| compound | symmetry | experiment | method | bulk modulus K [GPa] |
|---|---|---|---|---|
| monoclinic chromium(II,III) fluoride | C2/c | - | r²SCAN+rVV10 | 54 |
| rhombohedral Ca3FeRhO6 | R-3c | - | r2SCAN | 136 |
| orthorhombic Ti3Sn7O20 | Amm2 | - | r2SCAN | 198 |
| RbPrO2 | R-3m | - | r2SCAN | 75 |
| γ-In2Se3 | P61 | bulk modulus 28.2 GPa (powder, synchrotron X-ray diffraction to 3 GPa) | r2SCAN | 24 |
| YAl | Pm-3m | - | r2SCAN | 66 |
| orthorhombic SrGeSe2 | Pmc21 | - | r²SCAN+rVV10 | 43 |
| rhombohedral Zn3In2Se6 | R3 | - | r2SCAN | 43 |
| tetragonal CaTb2S4 | I-42d | - | r2SCAN | 74 |
| rhombohedral CoSnF6 | R-3 | - | r2SCAN | 26 |
| monoclinic Sc5ZrN4 | C2/m | - | r2SCAN | 151 |
| cubic FeTiTe | F-43m | - | PBEsol | 162 |
| orthorhombic Na2VO3 | Pnma | - | r2SCAN | 72 |
| Ca3Co2O6 | R-3c | bulk modulus 154 GPa (powder, 295 K, synchrotron XRD in a diamond anvil cell to 32 GPa) | r2SCAN | 146 |
| CdI2-type zirconium ditelluride | - | - | r²SCAN+D4 | 24 |
| tetragonal NdCoSi3 | I4mm | - | r2SCAN | 126 |
| orthorhombic K2TeS2 | Cmc21 | - | r²SCAN+rVV10 | 22 |
| orthorhombic TiPdSi | Pnma | - | r2SCAN | 179 |
| orthorhombic Rb2CrO3 | Cmcm | - | r²SCAN+U | 41 |
| triclinic As2OSe2 | P-1 | - | r²SCAN+rVV10 | 20 |
| tetragonal Ti4ZnBi2 | I4/mcm | - | r²SCAN+rVV10 | 83 |
| SbAs3Se6 | P-1 | - | r²SCAN+rVV10 | 20 |
| monoclinic GePN3 | P21 | - | r2SCAN | 121 |
| monoclinic RuAsTe | P21/c | - | r2SCAN | 131 |
| cubic Nb6RhPd | Pm-3 | - | r2SCAN | 204 |
| Sc3Au4Ga7 | C2/m | - | PBEsol | 107 |
| tetragonal CuMg2GaTe4 | I-42m | - | r2SCAN | 44 |
| orthorhombic Y3NbO7 | C2221 | - | r2SCAN | 146 |
| BiPd2Te3 | P3m1 | - | r²SCAN+rVV10 | 63 |
| Y3Pt4Ge6 | P21/m | - | r2SCAN | 130 |
| Mg6NiRh5 | Immm | - | r2SCAN | 123 |
| D019 Zr3Al | - | - | r2SCAN | 102 |